{"compound": "Au2 Co1 Cu1 Sn4", "space_group": "P2/m, no. 10", "system": "Cd dopant on a Cu site (CdCu), 1 in 4", "method": "r2SCAN", "lattice constant a [Å]": 5.333, "lattice constant b [Å]": 4.224, "lattice constant c [Å]": 7.235, "mean distance from the doped site to its 8 nearest neighbours [Å]": 2.843, "change in volume per atom [%]": 2.471}
{"compound": "Ca2 Zn3", "space_group": "Immm, no. 71", "method": "r2SCAN", "lattice constant a [Å]": 4.438, "lattice constant b [Å]": 5.332, "lattice constant c [Å]": 9.471}
{"compound": "La3Te4", "space_group": "I-43d", "system": "Br substituting for Te, 1 in 16", "method": "r2SCAN", "lattice constant a [Å]": 9.728, "mean distance from the doped site to its 9 nearest neighbours [Å]": 3.605, "change in volume per atom [%]": 0.318}
{"compound": "Al3 Au1 Zr2", "space_group": "R-3m, no. 166", "method": "r2SCAN", "lattice constant a [Å]": 5.348, "lattice constant c [Å]": 12.84}
{"compound": "Al3 Sc3 Si2 Zn1", "space_group": "P-62m, no. 189", "method": "r2SCAN", "lattice constant a [Å]": 6.726, "lattice constant c [Å]": 3.933, "density [g/cm³]": 3.635, "mean distance to the nearest neighbour [Å]": 2.620, "shortest distance between two atoms [Å]": 2.570}
{"compound": "2H-TaS2", "space_group": "P63/mmc", "system": "P substituting for S, 1 in 16", "method": "r2SCAN+D3(BJ)", "lattice constant a [Å]": 3.327, "lattice constant c [Å]": 11.94, "mean distance from the doped site to its 3 nearest neighbours [Å]": 2.453, "change in volume per atom [%]": -0.846}
{"compound": "CuAlSeTe", "space_group": "I212121", "method": "r2SCAN", "lattice constant a [Å]": 5.834, "lattice constant b [Å]": 5.837, "lattice constant c [Å]": 11.49}
{"compound": "N8 Nb1 Ta7", "space_group": "C2, no. 5", "system": "P dopant on a N site (PN) (site 4 of 4), 1 in 24", "method": "r2SCAN", "lattice constant a [Å]": 6.514, "lattice constant b [Å]": 5.120, "lattice constant c [Å]": 10.61, "mean distance from the doped site to its 6 nearest neighbours [Å]": 2.344, "change in volume per atom [%]": 2.014}
{"compound": "Cs2S", "space_group": "Pnma", "method": "r2SCAN", "lattice constant a [Å]": 8.634, "lattice constant b [Å]": 5.400, "lattice constant c [Å]": 10.48, "experiment": "a = 8.571, b = 5.383, c = 10.385 Å (diffraction, on the paper's own axes)"}
{"compound": "Al1 As1 Ga1 Sb1", "space_group": "P3m1, no. 156", "method": "r2SCAN", "lattice constant a [Å]": 4.183, "lattice constant c [Å]": 20.53}
{"compound": "open-framework Si (Si24)", "space_group": "Cmcm", "system": "Ag substituting for Si (site 1 of 3), 8.33% Ag", "method": "r2SCAN", "lattice constant a [Å]": 3.779, "lattice constant b [Å]": 10.56, "lattice constant c [Å]": 13.18, "mean distance from the doped site to its 4 nearest neighbours [Å]": 2.552, "change in volume per atom [%]": 0.764}
{"compound": "Mo1 Ni2 Si3", "space_group": "R3m, no. 160", "method": "r2SCAN", "lattice constant a [Å]": 3.741, "lattice constant c [Å]": 20.21}
{"compound": "Cd1 Mg1 O4 Zn2", "space_group": "Cmmm, no. 65", "system": "N dopant on an O site (NO) (next to 2 Cd, 2 Mg and 2 Zn), 1 in 16", "method": "r2SCAN", "lattice constant a [Å]": 6.209, "lattice constant b [Å]": 8.709, "lattice constant c [Å]": 3.110, "mean distance from the doped site to its 6 nearest neighbours [Å]": 2.196, "change in volume per atom [%]": 0.539}
{"compound": "In1 Nb3", "space_group": "P4/mmm, no. 123", "method": "r2SCAN", "lattice constant a [Å]": 3.434, "lattice constant c [Å]": 6.393}
{"compound": "Bi1 Ge1 La4 Te2", "space_group": "P2/m, no. 10", "system": "Sr dopant on a La site (SrLa) (next to 1 Bi, 2 Ge and 3 Te), 1 in 16", "method": "PBEsol", "lattice constant a [Å]": 7.838, "lattice constant b [Å]": 4.521, "lattice constant c [Å]": 7.874, "mean distance from the doped site to its 6 nearest neighbours [Å]": 3.258, "change in volume per atom [%]": 0.605}
{"compound": "Cu2HgGeS3Se", "space_group": "Cm", "system": "As substituting for Se, 1 in 4", "method": "r2SCAN", "lattice constant a [Å]": 7.904, "lattice constant b [Å]": 7.854, "lattice constant c [Å]": 6.613, "mean distance from the doped site to its 4 nearest neighbours [Å]": 2.400, "change in volume per atom [%]": -0.094}
{"compound": "La2NiCuGe2", "space_group": "P-6m2", "system": "Zr substituting for La, 1 in 8", "method": "r2SCAN", "lattice constant a [Å]": 4.192, "lattice constant c [Å]": 8.265, "mean distance from the doped site to its 12 nearest neighbours [Å]": 3.090, "change in volume per atom [%]": -3.416}
{"compound": "Eu1 Ru2 Si2", "space_group": "I4/mmm, no. 139", "method": "PBEsol", "lattice constant a [Å]": 4.164, "lattice constant c [Å]": 9.727, "density [g/cm³]": 8.079, "mean distance to the nearest neighbour [Å]": 2.530, "mean distance from Ru to its 4 nearest neighbours [Å]": 2.362}
{"compound": "Al1 La1 O8 Ta2", "space_group": "Cm, no. 8", "method": "PBEsol", "lattice constant a [Å]": 15.03, "lattice constant b [Å]": 3.855, "lattice constant c [Å]": 5.618}
{"compound": "Al1 Co1 Fe2", "space_group": "F-43m, no. 216", "system": "Si dopant on an Al site (SiAl), 1 in 8", "method": "PBEsol", "lattice constant a [Å]": 5.612, "mean distance from the doped site to its 8 nearest neighbours [Å]": 2.382, "change in volume per atom [%]": -0.816}
{"compound": "Al1 Ga2 In1 P1 Sb3", "space_group": "Pm, no. 6", "system": "Zn dopant on a Ga site (ZnGa) (next to 2 P and 2 Sb), 1 in 8", "method": "r2SCAN", "lattice constant a [Å]": 7.400, "lattice constant b [Å]": 4.263, "lattice constant c [Å]": 7.521, "mean distance from the doped site to its 4 nearest neighbours [Å]": 2.584, "change in volume per atom [%]": -0.770}
{"compound": "6R-tantalum diselenide", "system": "N dopant on a Se site (NSe) (site 3 of 4), 1 in 16", "method": "r2SCAN+D3(BJ)", "lattice constant a [Å]": 3.435, "lattice constant c [Å]": 38.07, "mean distance from the doped site to its 3 nearest neighbours [Å]": 2.020, "change in volume per atom [%]": -1.218}
{"compound": "Pb4 S3 Se1", "space_group": "P2/m, no. 10", "method": "r2SCAN+rVV10", "lattice constant a [Å]": 8.476, "lattice constant b [Å]": 5.992, "lattice constant c [Å]": 9.477}
{"compound": "Al1 C4 Zr6", "space_group": "P21/m, no. 11", "method": "r2SCAN", "lattice constant a [Å]": 3.389, "lattice constant b [Å]": 17.75, "lattice constant c [Å]": 5.881}